DFT results

YAlN2 (P-4m2) was studied in GGA-PBE, where its V/N equals 14.2 A^3/atom.
MgGeSi2N4 (I-4) was studied in PET-MAD-S 1.6 (machine-learned potential), where its E_f equals -0.77 eV atom⁻¹.
Within GGA-PBE, AuSbAsCl (P3m1) (external pressure of 2 GPa) is found to have an a-axis length of 3.737 Å, a lattice parameter c of 22.67 Å, a density ρ of 7.795 g/cm³ and a mean nearest-neighbor separation of 2.753 Å.
Within GGA-PBE, ThCr2Si2-type KNi2Se2 (I4/mmm) (at 4.5 GPa) is found to have a ΔV/V0 of -8.899 %.
Within GGA-PBEsol, LiNbO3-type zinc metastannate (R3c) (remark: doubtful) is found to have a ΔE (vs. Cm phase) of -155.5 meV atom⁻¹.
WMo3O12 (Pm) was studied in rev-vdW-DF2, where its average electron effective mass equals 0.88 mₑ.
Within HSE06@PBE, InGaP2 (P3m1) is found to have a computed band gap Eg of 1.30 eV. When InGaP2 (alloy, F-43m) is measured, the band gap is 1.9 eV (295 K).
Within MACE-MPA-0+D3(BJ) (machine-learned potential), TeO3 (R-3c) (+2.25% shear strain between [0001] and [11-20]) (remark: without LO-TO splitting) is found to have a highest optical phonon frequency at Γ of 772 1/cm.